Calculated properties

Task: estimate the vdW-DF3-opt1 result for ZnCd3S4 (P-43m, cubic).
Answer: mean atomic volume 23.5 Å3/atom

Task: estimate the PET-OMat-S (machine-learned potential) result for Hf5Ti3Ta6 (Pm, monoclinic).
Answer: mean atomic volume 19.5 Å3/atom

Q: What does DFT (r2SCAN) give for Rb2MoWCl12 (R-3m)?
A: The mean atomic volume is 28.1 Å3/atom.

Task: estimate the DFT (r2SCAN) result for CrAsSe (Pca21) (spins parallel).
Answer: mean atomic volume 19.1 Å3/atom

Q: What does DFT (PBEsol) give for Pb2ZnHgTe4 (P2/m, monoclinic) (at 4.5 gigapascals)?
A: The mean atomic volume is 26.8 Å3/atom.

Task: estimate the rev-vdW-DF2 result for HfSbTe4 (C2, monoclinic).
Answer: mean atomic volume 31.7 Å3/atom

Q: What does MACE-MPA-0 (machine-learned potential) give for InGe3O6H3 (R3m) (remark: doubtful: it relaxed to a cell whose proportions differ from the given one's by over 8%)?
A: The mean atomic volume is 15.8 Å3/atom.

Task: estimate the MACE-MPA-0 (machine-learned potential) result for ZrRh5 (Cmmm, orthorhombic).
Answer: mean atomic volume 15.1 Å3/atom

Q: What does PBEsol+D3(BJ)-ATM give for delafossite LaCuO2 (R-3m) (-1.6% biaxial strain in the (10-10) plane)?
A: The mean atomic volume is 17.1 Å3/atom.
Measurements on unstrained LaCuO2 (R-3m) find a volume of 18.10 Å³/atom (diffraction).

Task: estimate the PET-OMat-S (machine-learned potential) result for Co3Al3Si (R-3m, rhombohedral).
Answer: mean atomic volume 12.7 Å3/atom

Q: What does DFT (PBEsol) give for In8Al2P8BiSb (Pm, monoclinic)?
A: The mean atomic volume is 26.4 Å3/atom.

Task: estimate the DFT (r2SCAN) result for La3ZrIr2Rh2 (P4mm, tetragonal).
Answer: mean atomic volume 21.6 Å3/atom

Task: estimate the PET-OMat-S (machine-learned potential) result for TiCo4Al3 (I4/mmm, tetragonal) (at 9 gigapascals).
Answer: mean atomic volume 11.4 Å3/atom

Task: estimate the PET-OMat-S (machine-learned potential) result for alpha-sodium monouranate.
Answer: mean atomic volume 14.5 Å3/atom
As measured, Na2UO4 (Pccn) has a volume of 14.49 Å³/atom (diffraction).

Q: What does MACE-MPA-0 (machine-learned potential) give for Ca4BiSe2Cl (I4/mmm, tetragonal)?
A: The mean atomic volume is 28.6 Å3/atom.

Q: What does PET-OMat-S (machine-learned potential) give for LaNi2GeSb (P4/nmm, tetragonal)?
A: The mean atomic volume is 18.8 Å3/atom.

Task: estimate the DFT (PBEsol) result for ThNF (R-3m).
Answer: mean atomic volume 15.3 Å3/atom

Q: What does DFT (PBEsol) give for Lu4AlSiNO8 (P2_1/c, monoclinic)?
A: The mean atomic volume is 12.7 Å3/atom.

Q: What does HSE06+D3 give for O (oxygen) (P4_2/mnm, tetragonal) (at 4.5 gigapascals) (remark: doubtful: two programs disagree under rVV10)?
A: The mean atomic volume is 13.3 Å3/atom.

Q: What does PET-MAD-S 1.6 (machine-learned potential) give for WMoGeSi3 (P4mm, tetragonal) ((001) biaxial strain, ε = +1.5%)?
A: The mean atomic volume is 14.1 Å3/atom.

Task: estimate the rVV10 result for C4H12Br4FeP (F-43m, cubic) ((001) biaxial strain, ε = +1%).
Answer: mean atomic volume 15.0 Å3/atom

Task: estimate the DFT (r2SCAN) result for Sn6Se5Te (P-3m1, trigonal).
Answer: mean atomic volume 27.9 Å3/atom

Q: What does MACE-MPA-0 (machine-learned potential) give for Hg3Zn4Te7 (R3m) (-4.5% biaxial strain in the (0001) plane)?
A: The mean atomic volume is 30.8 Å3/atom.

Q: What does DFT (LDA) give for HgCdSeTe (R3m, rhombohedral)?
A: The mean atomic volume is 30.2 Å3/atom.